With PET-OMAD-S (machine-learned potential), we obtain for tungsten triselenide in C2/m a maximum phonon frequency at Γ (simulation cell) of 295.0 cm⁻¹.
Calculations on CoNiGeSi in Pmm2 (-2% biaxial strain in the (100) plane) with r²SCAN yield a mean Fermi speed of 3.180 10⁵ m/s, an E_strained − E_unstrained of 4.821 meV/atom and a mean in-plane stress σ∥ (positive = tensile) of -3.178 GPa.
With GGA-PBE, we obtain for Fe3Co2Ni in P4/mmm (-1.5% biaxial strain in the (001) plane) an electronic density of states near the Fermi level (within about 0.2 eV) of 1.105 states/eV per atom, a spin polarization P close to the Fermi level of -72.18 %, a largest atomic spin magnetic moment of 2.772 Bohr magnetons, an E_strained − E_unstrained of 2.369 meV/atom and a mean in-plane stress σ∥ (positive = tensile) of -1.865 GPa.
Calculations on AuNaBr₂ in R-3m with r²SCAN yield a computed VBM–CBM gap of 1.31 eV.
With GGA-PBE, we obtain for NbTaLi₂O₆ in R-3 a hole eff. mass (directional harmonic avg.) of 1.847 m_0.
Calculations on B2 FeRh in Pm-3m with GGA-PBEsol yield an electronic density of states near the Fermi level (within about 0.2 eV) of 1.064 states/eV per atom, a mean Fermi speed of 3.006 10⁵ m/s, a spin polarization P close to the Fermi level of -77.53 % and a largest atomic spin magnetic moment of 3.104 Bohr magnetons. When FeRh (Pm-3m) is measured, the ordered moment is 3 μB (CsCl structure, for Fe, neutron scattering).
Calculations on PbSiCSn in R3m with r2SCAN+rVV10 yield an E_form of 0.18 eV atom⁻¹.
With DFT-LDA, we obtain for WZ indium phosphide (uniaxial strain ε = +3.6% along [0001]) a cell volume per atom of 25.4 Å^3/atom. When unstrained InP (F-43m) is measured, the volume is 25.41 Å³/atom (diffraction).
With GGA-PBEsol, we obtain for Sc₃La₄LuSi₄ in C2/m ([001] axis strained by +1%, remaining dimensions unchanged) a mean nearest-neighbor separation of 2.974 Å, a minimum first-shell distance around Sc of 2.869 Å and a first-shell Sc bond distance (max.) of 3.080 Å.
With GGA-PBE, we obtain for indium fluoride in Pm-3m (with the lattice vectors of ScF₃) a computed VBM–CBM gap of 4.33 eV. In the lab, unstrained InF3 (R-3c) shows a band gap of 8.2 eV.
With GGA-PBEsol, we obtain for Ni₈CO in P4/mmm (uniaxial strain ε = +1% along [001]) a lattice parameter a of 3.690 Å, a length of lattice vector c of 7.456 Å, a density ρ of 8.136 g/cm³, a mean nearest-neighbor separation of 1.982 Å, a minimum first-shell distance around C of 1.796 Å and a first-shell C bond distance (max.) of 1.845 Å.
Calculations on ZrTi3S8 in C222 with GFN1-xTB (tight binding) yield a computed VBM–CBM gap of 0.36 eV.
With GGA-PBEsol, we obtain for AlBN₂ in P3m1 (under biaxial strain of +1.5% in the (0001) plane) a cell volume per atom of 8.4 Å^3/atom.
With rVV10, we obtain for CdGe2Cl6 in P-3m1 a hole eff. mass (directional harmonic avg.) of 2.312 m_0, an isotropic shear modulus μ (Hill approximation) of 10.43 GPa, a Hill-averaged Young's modulus of 27.21 GPa, a second-order elastic constant C11 of 49.81 GPa and a second-order elastic constant C12 of 19.44 GPa.
With rev-vdW-DF2, we obtain for Mo₂W₂SeTe₇ in Pm (remark: doubtful: it includes the strain energy of another functional's geometry) an E_form of -0.17 eV atom⁻¹.
With GGA-PBE, we obtain for ScBiO3 in R3c a cell volume per atom of 14.1 Å^3/atom. Experimentally, ScBiO3 (C2) has a volume of 13.73 Å³/atom (diffraction).
Calculations on Al₃Ga₃N₅P in Cm (under biaxial strain of -1.5% in the (001) plane) with GGA-PBEsol yield a lattice parameter a of 11.95 Å, a b-axis lattice constant of 3.206 Å, a length of lattice vector c of 7.803 Å, a density ρ of 4.498 g/cm³, a mean nearest-neighbor separation of 1.936 Å and a minimum first-shell distance around Al of 1.852 Å.
With PET-OMat-S (machine-learned potential), we obtain for RuSi₂ in Fm-3m a cell volume per atom of 15.3 Å^3/atom.
With MACE-MPA-0 (machine-learned potential), we obtain for SnZr₂Hf₂O₁₀ in R-3m an E_form of -3.16 eV atom⁻¹.
Calculations on marcasite-type RuP2 in Pnnm (+3% uniaxial strain along [100]) with MACE-MPA-0+D3(BJ) (machine-learned potential) (remark: without LO-TO splitting) yield a maximum zone-center phonon frequency (no LO-TO splitting) of 430 cm⁻¹.
With GGA-PBEsol, we obtain for NbVK₂O₆ in Fm-3m a lowest q = 0 optical phonon frequency ν_opt (minus sign if imaginary) of -353.6 cm⁻¹.
With GGA-PBE, we obtain for LaFeGe in P-62m (on the lattice of ScFeGe) an electronic density of states near the Fermi level (within about 0.2 eV) of 1.136 states/eV per atom, a spin polarization P close to the Fermi level of -49.08 % and a largest atomic spin magnetic moment of 1.527 Bohr magnetons.
Calculations on rhombohedral perovskite AlBiO₃ with MACE-MPA-0 (machine-learned potential) yield a cell volume per atom of 11.6 Å^3/atom.
Calculations on ReW₃S₈ in P-6m2 (P = 4.5 GPa) with rVV10 yield a lattice parameter a of 3.175 Å, a length of lattice vector c of 23.76 Å, a density ρ of 7.957 g/cm³, a mean nearest-neighbor separation of 2.423 Å and an avg. NN distance at the S site (3 neighbors) of 2.423 Å.